First-principles data

According to N12-SX, CsVOBrCl3 (space group P1) has a calculated minimum vertical band gap of 2.195 eV. At the r²SCAN+D3(BJ)-ATM level, Ca2SnO4 (space group Pbam) (at 12 gigapascals) shows a calculated band gap of 3.9 eV. In experiments on Ca2SnO4 (Pbam) at ambient pressure, the band gap is 5.05 eV. According to rMS-RPBEl, ordered W0.5Mo0.5Rh (space group I4/mmm) has a DOS near E_F (about ±0.2 eV) of 0.476 states/eV per atom and a mean carrier speed at the Fermi energy of 7.170 10⁵ m/s. At the DFT (r2SCAN) level, ordered Cd0.6Zn0.4Se0.6S0.2Te0.2 (space group Cm) (uniaxially strained by +2% along [010], zero transverse strain) (remark: without LO-TO splitting) shows a highest phonon wavenumber at q = 0 (without LO–TO splitting) of 292 cm-1. According to r²SCAN+rVV10, YGaTe3 (space group Cmc21) has a hole conductivity effective mass (directional harmonic mean) of 0.358 mₑ. According to DFT-PBEsol, SnSiGe2 (space group Pm) (remark: without LO-TO splitting) has a highest phonon wavenumber at q = 0 (without LO–TO splitting) of 375 cm-1. At the PET-OMat-S (machine-learned potential) level, Zr2Co (space group I4/mcm) shows a volume per atom of 19 Å3/atom. As measured, Zr2Co (I4/mcm) has a volume of 18.62 Å³/atom (diffraction). According to DFT (r2SCAN), half-Heusler HfPtGe (uniaxial strain ∥ [001]: +2.4%) has an E_strain of 4.347 meV/atom and a stress along the uniaxial loading direction (positive for tension) of 3.002 GPa. At the DFT-PBEsol level, LiRuBi2O6 (space group R3) (remark: not the ground state; without LO-TO splitting) shows a highest phonon wavenumber at q = 0 (without LO–TO splitting) of 638 cm-1. According to SevenNet-0 (machine-learned potential), Mg2SiSe4 (space group Fd-3m) has a bulk modulus B of 67 GPa. At the rev-vdW-DF2 level, Zr3VC2N2 (space group P-6m2) shows a DOS near E_F (about ±0.2 eV) of 0.381 states/eV per atom. According to DFT-PBEsol, RbAgS (space group P6_3/mmc) (remark: doubtful: the gap is so narrow that the bands may be inverted) has a m_e* of 0.07 mₑ. According to DFT (r2SCAN), Cu2CdSnS2Se2 (space group C2) has a volume per atom of 23 Å3/atom. At the PET-MAD-S 1.6 (machine-learned potential) level, ordered CdGe0.5Si0.5As2 (space group I-42m) shows a volume per atom of 25 Å3/atom. According to SevenNet-0+D3(BJ) (machine-learned potential), Sr2ScSbO6 (space group R-3) has a ΔH_f of -2.9 eV atom⁻¹. At the PET-MAD-S 1.6 (machine-learned potential) level, ScPdGaAl4 (space group P4/mmm) shows a C44 of 51.35 GPa, a Poisson's ratio from the Hill-averaged bulk and shear moduli of 0.246, a longitudinal sound speed in the polycrystalline material of 5.876 km/s, a shear sound speed (polycrystalline) of 3.408 km/s and a Debye temperature (elastic) of 437.8 K.